r²SCAN+rVV10 gives rhenium sulfide selenide [F4̄3m] a volume of 18.7 Å³ per atom.
r²SCAN+rVV10 gives Be₂ZnSe₃ [P4₂/mmc] a volume of 18.9 Å³ per atom.
r²SCAN+rVV10 gives Mo₆NiTe₆ [C2/m] a volume of 24.4 Å³ per atom.
DFT-r2SCAN gives Sr2Zn2SiN4 [Pc] a volume of 14.2 Å³ per atom.
DFT-r2SCAN predicts that Co₇Ge [Im3̄m] has a volume of 11.3 Å³ per atom.
r²SCAN+U+rVV10 gives Zn2CoF6 [P42/mnm] a volume of 11.5 Å³ per atom.
DFT-r2SCAN predicts that NiRb₃O₂ [P4₁2₁2] has a volume of 23.8 Å³ per atom.
r²SCAN+rVV10 gives Cu₂AgAsS₄ [I4̄] a volume of 19.3 Å³ per atom.
DFT-r2SCAN gives MoW₂MgN₆ [R3m] a volume of 9.6 Å³ per atom.
Measurements on Sb2O5 (C2/c) find a volume of 11.37 Å³/atom (diffraction). DFT-r2SCAN gives antimony pentoxide [C2/c] a volume of 11.5 Å³ per atom.
r²SCAN+rVV10 gives Bi2B9S9 [P-1] a volume of 17.2 Å³ per atom.
DFT-r2SCAN predicts that Au₂Cu₃Ti [Cmce] has a volume of 14.2 Å³ per atom.
r²SCAN+rVV10 gives K₂SiAs₂ [Ibam] a volume of 29.0 Å³ per atom.
r²SCAN+rVV10 gives RhSbTeO₆ [P2₁] a volume of 12.3 Å³ per atom.
r²SCAN+rVV10 predicts that SbBr₂Cl₉ [P1̄] has a volume of 28.5 Å³ per atom.
r²SCAN+rVV10 gives AlAg₅S₄ [Cc] a volume of 19.6 Å³ per atom.